chalcopyrite CuBSe2, +1% biaxial strain parallel to (001)
functional: rVV10
volume: 17.9 Å³/atom

TaSiC2 in R3m
functional: DFT-r2SCAN
volume: 12.3 Å³/atom

Cs2NaLiTeSe in I212121
functional: DFT-r2SCAN
volume: 35.2 Å³/atom

MgZn2Cd4O7 in Imm2
functional: MACE-MPA-0 (machine-learned potential)
volume: 14.8 Å³/atom

InAl2B2N5 in Imm2, uniaxial [001] strain of +3%
functional: DFT-r2SCAN
volume: 9.3 Å³/atom

Pd2Ni4ZnCd5 in I4/mmm
functional: PET-OMAD-S (machine-learned potential)
volume: 14.6 Å³/atom

In3Al2P3As2 in R3m, external pressure of 3 GPa
functional: DFT (LDA)
volume: 23.0 Å³/atom

NaCuC2 in P4/mmm
functional: MACE-MPA-0 (machine-learned potential)
volume: 17.7 Å³/atom

Sc3Pb in Pm-3m
functional: HISS
volume: 23.8 Å³/atom

Ba2Ga3Si in P6/mmm
functional: MS-B86bl
volume: 28.2 Å³/atom

ZrTa2CN2 in I4mm
functional: PET-MAD-S 1.6 (machine-learned potential)
volume: 11.4 Å³/atom

Y5Ge2O12 in C2/m
functional: MACE-MPA-0 (machine-learned potential)
volume: 13.3 Å³/atom

Cd4TeSe3 in Pm-3m
functional: PET-OMat-S (machine-learned potential)
volume: 25.1 Å³/atom

Hf6PtAl2 in P-62m, external pressure of 8 GPa
functional: PET-MAD-S 1.6 (machine-learned potential)
volume: 18.9 Å³/atom

ZrCu2Hg in Fm-3m
functional: DFT-HSE06
volume: 16.1 Å³/atom

α-copper indium diselenide
functional: r2SCAN+rVV10
volume: 24.2 Å³/atom
experiment: volume = 24.26 Å³/atom (diffraction)

B3P2N in Cmcm
functional: GFN1-xTB (tight binding)
volume: 13.1 Å³/atom

Co4Al3Si in P4/mmm
functional: DFT-r2SCAN
volume: 11.1 Å³/atom

Cd3Hg2Se3Te2 in Cm
functional: MACE-MPA-0+D3(BJ) (machine-learned potential)
volume: 31.5 Å³/atom

La2PtCu in Amm2
functional: DFT (LDA)
volume: 23.6 Å³/atom

TiNiIn in P63/mmc
functional: DFT-PBEsol
volume: 15.3 Å³/atom

Fr2K2OBr2 in I4/mmm
functional: r2SCAN+D3(BJ)-ATM
volume: 36.1 Å³/atom

Ga3AlN4 in P-43m, +1.6% biaxial strain parallel to (001)
functional: PET-OMat-S (machine-learned potential)
volume: 11.7 Å³/atom

KPN2 in Fd-3m
functional: DFT-r2SCAN
volume: 12.8 Å³/atom